formula; symmetry; case; theory; remark; result; measured
V4C3Si; P63/mmc; -; rev-vdW-DF2; doubtful: it includes the strain energy of another functional's geometry; E_form -0.56 eV per atom; -
ordered Hf0.5Ti0.5Si; P2_1/m, monoclinic; uniaxially strained by -0.8% along [100]; PBE; -; "a-axis lattice constant 5.100 Å; length of lattice vector b 3.719 Å; unit-cell edge length c 6.765 Å; theoretical density 7.313 g/cm3; average nearest-neighbour interatomic distance 2.532 Å; distance from titanium to the closest atom in its first coordination shell 2.603 Å"; -
MgYGaSnN4; Pm, monoclinic; -; PBE0; -; calculated bandgap energy 2.73 eV; -
MnPS3; C2/m, monoclinic; +1.5% isotropic strain within the (001) plane; rev-vdW-DF2; -; atomic volume 20.4 Å³/atom; -
Cs2PdF6; Fm-3m; +1% uniaxial strain along [111]; r2SCAN; -; atomic volume 20.2 Å³/atom; unstrained Cs2PdF6 (Fm-3m): volume 20.25 Å³/atom (diffraction)
ordered AlAs0.5Sb0.5; R3m, rhombohedral; -; revTPSS; doubtful: it includes the strain energy of another functional's geometry; E_form -0.23 eV per atom; -
Ga3Al2N2Sb3; Imm2, orthorhombic; -; PBEsol; -; atomic volume 20.1 Å³/atom; -
InPbO2; P4/mmm, tetragonal; -; MACE-MPA-0 (machine-learned potential); -; atomic volume 17.0 Å³/atom; -